DFT results

At the rSCAN level, ordered Hf$_{0.6}$Zr$_{0.4}$N (space group R$\bar{3}$m) shows an electronic DOS in a window of about ±0.2 eV centered on the Fermi energy of 0.303 states/eV per atom.
According to PW91, Sn$_2$V (space group P6$_4$22) (+3.6% uniaxial strain along [0001], other dimensions held) has an electronic DOS in a window of about ±0.2 eV centered on the Fermi energy of 0.644 states/eV per atom, a spin polarization around the Fermi energy of 20.11 % and a largest single-site spin moment (m$_{max}$) of 0.777 μ_B.
At the GGA-PBEsol level, CCrMo (space group I$\bar{4}$m2) (on the lattice of WMoC) shows an electronic DOS in a window of about ±0.2 eV centered on the Fermi energy of 0.852 states/eV per atom.
At the DFT-LDA level, PtTe (space group R-3m) (-3.6% biaxial strain in the (10-10) plane, other dimensions held) shows an electronic DOS in a window of about ±0.2 eV centered on the Fermi energy of 0.465 states/eV per atom and an average Fermi velocity of 8.620 10⁵ m/s.
According to GGA-PBEsol, AsCuPtS$_2$ (space group Cmc2$_1$) (-2.4% uniaxial strain along [010]) (remark: doubtful) has an electronic DOS in a window of about ±0.2 eV centered on the Fermi energy of 0.101 states/eV per atom.
According to PW91, L12 Co$_3$Ti has an electronic DOS in a window of about ±0.2 eV centered on the Fermi energy of 1.333 states/eV per atom, an average Fermi velocity of 2.315 10⁵ m/s, a spin polarization around the Fermi energy of -40.02 % and a largest single-site spin moment (m$_{max}$) of 0.924 μ_B.
According to DFT-LDA, NbReS$_4$ (space group P$\bar{6}$m2) has an electronic DOS in a window of about ±0.2 eV centered on the Fermi energy of 0.704 states/eV per atom and a largest single-site spin moment (m$_{max}$) of 0.000 μ_B.
At the GGA-PBEsol level, cubic vanadium carbide shows an electronic DOS in a window of about ±0.2 eV centered on the Fermi energy of 0.548 states/eV per atom, an average Fermi velocity of 4.775 10⁵ m/s, a Hill shear modulus of 228.8 GPa, an E$_{Hill}$ of 556.6 GPa, a C$_{11}$ of 705.9 GPa and a C$_{12}$ of 138.2 GPa. In the lab, it shows a shear modulus of 163 GPa (polycrystal, 298 K) and a Young's modulus of 430 GPa (cubic).
According to GGA-PBEsol, S$_3$TaTeZr (space group P3m1) (at 0.5 GPa) has an electronic DOS in a window of about ±0.2 eV centered on the Fermi energy of 0.550 states/eV per atom.
According to GGA-PBE, simple cubic Bi (space group Pm-3m) (at 1 GPa) has an electronic DOS in a window of about ±0.2 eV centered on the Fermi energy of 0.565 states/eV per atom and an average Fermi velocity of 16.67 10⁵ m/s.
At the DFT-LDA level, Sn2Si3C5 (space group R3m) shows an electronic DOS in a window of about ±0.2 eV centered on the Fermi energy of 0.143 states/eV per atom.
According to DFT-LDA, C$_2$SiW (space group P6$_3$mc) has an electronic DOS in a window of about ±0.2 eV centered on the Fermi energy of 0.479 states/eV per atom.
According to r²SCAN, hcp hafnium (space group P6$_3$/mmc) has an electronic DOS in a window of about ±0.2 eV centered on the Fermi energy of 0.669 states/eV per atom.
According to TPSS, collapsed tetragonal Ca122 (-2.4% biaxial strain in the (110) plane) has an electronic DOS in a window of about ±0.2 eV centered on the Fermi energy of 0.491 states/eV per atom, a strain energy E$_s$ of 12.47 meV atom⁻¹ and a mean in-plane stress (negative in compression) of -5.363 GPa.
According to GGA-PBEsol, Ga4AsN3 (space group Cm) has an electronic DOS in a window of about ±0.2 eV centered on the Fermi energy of 0.082 states/eV per atom.
At the GGA-PBE level, copper(II) selenide (space group Fm$\bar{3}$m) shows an electronic DOS in a window of about ±0.2 eV centered on the Fermi energy of 0.493 states/eV per atom and an average Fermi velocity of 8.530 10⁵ m/s.
At the GGA-PBE level, ordered Hf$_{0.25}$Ti$_{0.75}$Si (space group Pmmm) shows an electronic DOS in a window of about ±0.2 eV centered on the Fermi energy of 0.529 states/eV per atom.
At the GGA-PBE level, InSb2P3 (space group Imm2) (on the lattice of InAl2P3) shows an electronic DOS in a window of about ±0.2 eV centered on the Fermi energy of 0.354 states/eV per atom.
At the r²SCAN level, TaNbRu6 (space group P4/mmm) (+3.6% shear strain between [001] and [110]) shows an electronic DOS in a window of about ±0.2 eV centered on the Fermi energy of 1.096 states/eV per atom, a strain energy E$_s$ of 11.06 meV atom⁻¹ and a shearing stress (τ) of 6.590 GPa.
According to DFT-LDA, H$_2$LaNiSn (space group P6$_3$/mmc) (-3% uniaxial strain along [0001]) has an electronic DOS in a window of about ±0.2 eV centered on the Fermi energy of 0.351 states/eV per atom.
According to r²SCAN+D3(BJ)-ATM, SnTe$_4$Ti (space group P2/m) (+1% uniaxial strain along [010]) has an electronic DOS in a window of about ±0.2 eV centered on the Fermi energy of 0.384 states/eV per atom, a strain energy E$_s$ of 0.719 meV atom⁻¹ and a uniaxial tensile stress (negative in compression) of 0.677 GPa.
According to GGA-PBEsol, FeNi (space group R$\bar{3}$m) has an electronic DOS in a window of about ±0.2 eV centered on the Fermi energy of 0.914 states/eV per atom, a spin polarization around the Fermi energy of -60.90 % and a largest single-site spin moment (m$_{max}$) of 2.530 μ_B. Measurements on FeNi (alloy, Fm-3m) find an ordered moment of 2.6 μB (for Fe, neutron diffuse scattering).
At the GGA-PBEsol level, Fe$_2$Ni (space group I4/mmm) (at 1.5 GPa) shows an electronic DOS in a window of about ±0.2 eV centered on the Fermi energy of 0.796 states/eV per atom, an average Fermi velocity of 3.561 10⁵ m/s, a spin polarization around the Fermi energy of -8.51 % and a largest single-site spin moment (m$_{max}$) of 2.356 μ_B.
At the DFT-LDA level, RuB2-type osmium diboride (at 4 GPa) shows an electronic DOS in a window of about ±0.2 eV centered on the Fermi energy of 0.206 states/eV per atom.
At the DFT-LDA level, a sheet of CuO (-1.2% uniaxial strain in its plane, at right angles to a shortest lattice vector) shows an electronic DOS in a window of about ±0.2 eV centered on the Fermi energy of 0.454 states/eV per atom and a uniaxial membrane stress (negative in compression) of -1.155 N/m.
At the PW91 level, GaSb3N4 (space group P-43m) shows an electronic DOS in a window of about ±0.2 eV centered on the Fermi energy of 0.451 states/eV per atom.
According to r²SCAN, HfNbO4 (space group R-3m) (+3.6% uniaxial strain along [0001]) has an electronic DOS in a window of about ±0.2 eV centered on the Fermi energy of 0.846 states/eV per atom, a strain energy E$_s$ of 6.205 meV atom⁻¹ and a uniaxial tensile stress (negative in compression) of 6.256 GPa.
At the r²SCAN+D3(BJ) level, AsBiHg$_5$P$_2$Zn (space group Amm2) (remark: doubtful) shows an electronic DOS in a window of about ±0.2 eV centered on the Fermi energy of 0.153 states/eV per atom.
At the r²SCAN level, CaO$_6$SrTa$_2$ (space group Imm2) (-2.4% biaxial strain in the (001) plane) shows an electronic DOS in a window of about ±0.2 eV centered on the Fermi energy of 0.275 states/eV per atom, a strain energy E$_s$ of 13.96 meV atom⁻¹ and a mean in-plane stress (negative in compression) of -7.224 GPa.
According to DFT-LDA, CoMnO$_6$Sr$_2$ (space group P4/mmm) (-0.8% biaxial strain in the (100) plane) has an electronic DOS in a window of about ±0.2 eV centered on the Fermi energy of 0.652 states/eV per atom, a spin polarization around the Fermi energy of 15.10 %, a largest single-site spin moment (m$_{max}$) of 2.180 μ_B, a strain energy E$_s$ of 1.397 meV atom⁻¹ and a mean in-plane stress (negative in compression) of -2.499 GPa.
According to GGA-PBE, CuSi$_2$Zr (space group P4/nmm) (-1% biaxial strain in the (001) plane) has an electronic DOS in a window of about ±0.2 eV centered on the Fermi energy of 0.374 states/eV per atom.
According to r²SCAN+rVV10, As$_2$BiCl$_2$Sb (space group P$\bar{6}$m2) has an electronic DOS in a window of about ±0.2 eV centered on the Fermi energy of 0.481 states/eV per atom.